Simulation summary

| crystal | symmetry | functional | volume [A^3/atom] | measured |
|---|---|---|---|---|
| ScZr5N4 | C2/m, no. 12 | r2SCAN | 14 | - |
| Ta3NbB | Cmcm, no. 63 | r²SCAN+rVV10 | 15 | - |
| BaTiN2 | P4/nmm | r2SCAN | 16 | - |
| CsScO2 | Fd-3m, no. 227 | r2SCAN | 23 | - |
| K2Cd3GeAs4 | P-3m1, no. 164 | r2SCAN | 27 | - |
| LaIrGa6 | P4/mmm | r2SCAN | 19 | - |
| Rb2SeS2 | Cmc2_1, no. 36 | r²SCAN+rVV10 | 30 | - |
| SrTi2Nb2O6 | P4/mmm | r²SCANh | 12 | - |
| Sr2GdCu2NbO8 | I4/mcm | r²SCAN+U | 12 | - |
| Y4In2O | P2_1/m, no. 11 | r2SCAN | 26 | - |
| ordered Sr0.5Ca0.5O2 | C2, no. 5 | r2SCAN | 14 | - |
| Rb3AlO3 | C2/m, no. 12 | r2SCAN | 19 | - |
| Sc3IrSi3 | Pnma | r2SCAN | 17 | - |
| ScAlCO | P6_3mc, no. 186 | optB86b-vdW | 12 | ScAlCO (R-3m): volume = 11.55 Å³/atom (293 K, diffraction) |
| Co5Ni3 | Cmmm, no. 65 | r2SCAN | 11 | - |
| Te2SO7 | Pmn21 | r²SCAN+rVV10 | 14 | volume = 14.33 Å³/atom (diffraction) |